Computed values

thallium barium niobium oxide TlBa2NbO6 in I4/m, tetragonal / G₀W₀@r²SCAN, before the exciton / theoretical E_g (G0W0, no excitonic correction): 3.61 eV
Cu-Hg compound CuHg in Pnma, orthorhombic / DFT (r2SCAN) / enthalpy of formation: 0.18 eV per atom
arsenopyrite-type cobalt diantimonide / DFT (r2SCAN) / volume per atom: 20.1 Å^3/atom
anti-CdI2-type dititanium oxide in P-3m1, trigonal, compare: structure / LDA against the same structure / E − E_ref (LDA, ref: lower-energy structure in the trial report): 35 meV per atom
lithium hexafluoroarsenate in Fm-3m, cubic / DFT (r2SCAN) / ion-clamped dielectric constant: 1.85 / lowest zone-centre optical mode frequency: -59 cm⁻¹ / highest Γ-point phonon frequency including LO–TO splitting: 760 cm⁻¹
NaMgAl(CN2)F4 in Pnma / DFT (r2SCAN) / volumetric mass density: 2.74 g/cc / E_coh: 5.15 eV per atom
lithium orthovanadate in P63mc, hexagonal / DFT (r2SCAN) / total (electronic + ionic) dielectric constant: 6.4 [experimental value: Li3VO4 (Pmn21): static permittivity 6.65 (powder, microwave dielectric measurement)]
barium niobium sulfide BaNbS3 in P63/mmc, hexagonal / DFT (r2SCAN) / magnetic moment per atom: 0.00 μB per atom
Cd2SbP2Br in C2/c / DD-RSH-CAM with spin-orbit coupling / theoretical energy band gap: 2.16 eV
strontium cadmium sulfide SrCdS2 in R-3m, rhombohedral / DFT (r2SCAN) / enthalpy of formation: -1.56 eV per atom
La-Mg-Ga compound LaMg2Ga2 in I4/mmm, tetragonal / DFT (PBEsol) / volumetric mass density: 4.86 g/cc / total density of states (TDOS) at E_F: 0.36 per eV per atom
SrTl4 in I4/mmm / r²SCAN, from the optical spectrum / plasma frequency of the Drude term: 5.98 eV